NaLa2TaO6 (space group P2_1/c, monoclinic) (+3% uniaxial strain along [100]) was studied in HSE06 hybrid DFT, where its calculated smallest direct gap equals 5.838 eV. Sr4Au4As3P (space group Imm2, orthorhombic) (-1.5% biaxial strain in the (001) plane) was studied in r2SCAN meta-GGA, where its calculated smallest direct gap equals 0.506 eV. HfZrS3Se (space group Pm, monoclinic) (+1% uniaxial strain along [001]) was studied in HSE06+D3, where its calculated smallest direct gap equals 1.712 eV, its energy relative to the unstrained cell equals 0.981 meV/atom and its uniaxial stress, positive in tension equals 1.271 GPa. Within HSE06 hybrid DFT, BeTe (space group P4_2/mnm, tetragonal) (+2% uniaxial strain along [110]) is found to have a calculated smallest direct gap of 2.929 eV. In the lab, unstrained BeTe (F-43m) shows a smallest direct gap of 4.1 eV (298 K). Within TPSSh, zircon-type ZrSiO4 (-1% biaxial strain in the (110) plane) is found to have a calculated smallest direct gap of 6.088 eV. Within r2SCAN meta-GGA, BaO (space group F-43m, cubic) is found to have a calculated smallest direct gap of 3.866 eV. Experiment gives BaO (NaCl type, Fm-3m) a smallest direct gap of 3.98 eV (single crystal, 2 K, direct gap at X point). Within HSE06 hybrid DFT, MgSiO3 (space group R32, rhombohedral) (at 6 GPa) is found to have a calculated smallest direct gap of 7.710 eV. Experimentally, MgSiO3 (enstatite, Pbca) at ambient pressure has a band gap of 8.8 eV (300 K, normal-incidence specular reflectance). AlAs (+3% shear strain between [001] and [110]) was studied in HSE06 hybrid DFT, where its calculated smallest direct gap equals 2.722 eV. Experimentally, unstrained AlAs (zincblende, F-43m) has a smallest direct gap of 3.02 eV (300 K, earlier measurement quoted from literature). Within GW (G₀W₀@r2SCAN), Mg4GeSn (space group R-3m, rhombohedral) is found to have a calculated smallest direct gap of 1.029 eV. Within DFT (PBEsol), Ga3AlAsP3 (space group Pm) is found to have a calculated smallest direct gap of 1.298 eV. Within HSE06 hybrid DFT, ScGa6AlN8 (space group P-42m) is found to have a calculated smallest direct gap of 3.702 eV. Within HSE06 hybrid DFT, InN is found to have a calculated smallest direct gap of 0.696 eV. Experiment gives it a band gap of 0.7 eV (300 K, direct). Within HSE06 hybrid DFT, chalcopyrite MgSiAs2 (space group I-42d) (-3% biaxial strain in the (110) plane, other dimensions held) is found to have a calculated smallest direct gap of 1.625 eV. Experimentally, unstrained MgSiAs2 (I-42d) has a band gap of 1.83 eV. Within HSE06+D3, SnAs2O6F2 (space group P-3m1, trigonal) (remark: doubtful: two programs disagree under rVV10) is found to have a calculated smallest direct gap of 4.170 eV. Within DFT (PBEsol), alpha-KHF2 is found to have a calculated smallest direct gap of 7.131 eV. Within HSE06 hybrid DFT, HgZn3Se3Te (space group P3m1, trigonal) is found to have a calculated smallest direct gap of 0.287 eV. Within HSE06 hybrid DFT, MgP2 (space group Pna2_1, orthorhombic) (on the lattice of HgP2) is found to have a calculated smallest direct gap of 2.387 eV. Within DSH, BiSbOS2 (space group Ima2, orthorhombic) (on the lattice of YBiOS2) is found to have a calculated smallest direct gap of 1.677 eV. Within HISS, CuAlGaS3Br (space group Cm, monoclinic) (+3% shear strain between [001] and [010]) is found to have a calculated smallest direct gap of 3.058 eV. Within HISS, Na2CsNbO4 (space group I-42m) (-1% biaxial strain in the (001) plane) is found to have a calculated smallest direct gap of 6.284 eV, an energy relative to the unstrained cell of 1.027 meV/atom and a mean in-plane stress, positive in tension of -0.923 GPa. Li2Ta2SeS3 (space group P3m1, trigonal) was studied in HISS, where its calculated smallest direct gap equals 1.794 eV. RbAsH2 (space group Imm2, orthorhombic) was studied in HSE06@PBE, where its calculated smallest direct gap equals 2.334 eV. Ag2HgGeSe2Te2 (space group Fmm2) was studied in HSE06 hybrid DFT, where its calculated smallest direct gap equals 0.263 eV. Within HSE06 hybrid DFT, Mg2Hg2SSeTe2 (space group Cmm2, orthorhombic) (on the lattice of Cd2Hg2SSeTe2) is found to have a calculated smallest direct gap of 1.132 eV. Within HSE12, NiAs-type MgSe (+1.5% biaxial strain in the (0001) plane, other dimensions held) is found to have a calculated smallest direct gap of 3.568 eV, an energy relative to the unstrained cell of 4.601 meV/atom and a mean in-plane stress, positive in tension of 2.417 GPa. In the lab, unstrained MgSe (zinc blende, F-43m) shows a band gap of 4.05 eV (300 K). Within SCAN+rVV10, half-Heusler ScPtSb (-3% biaxial strain in the (110) plane) is found to have a calculated smallest direct gap of 0.980 eV. Within SCAN+rVV10, SiGe (space group P-6m2, hexagonal) (+3.6% shear strain between [0001] and [11-20]) is found to have a calculated smallest direct gap of 0.923 eV. Cs3H2F (space group Immm, orthorhombic) (-0.75% biaxial strain in the (001) plane) was studied in HSE06 hybrid DFT, where its calculated smallest direct gap equals 3.770 eV. Within HSE06 hybrid DFT, ScGaAlN3 (space group Imm2) (-1.5% uniaxial strain along [010]) is found to have a calculated smallest direct gap of 3.341 eV. Within HSEsol, Mg3CdSe4 (space group R-3m, rhombohedral) (on the lattice of Mg3ZnSe4) is found to have a calculated smallest direct gap of 2.376 eV. AgInGeO4 (space group I-4, tetragonal) was studied in HSE06 hybrid DFT, where its calculated smallest direct gap equals 2.683 eV. Within r2SCAN meta-GGA, Ca2AgInS4 (space group Cm, monoclinic) is found to have a calculated smallest direct gap of 1.178 eV.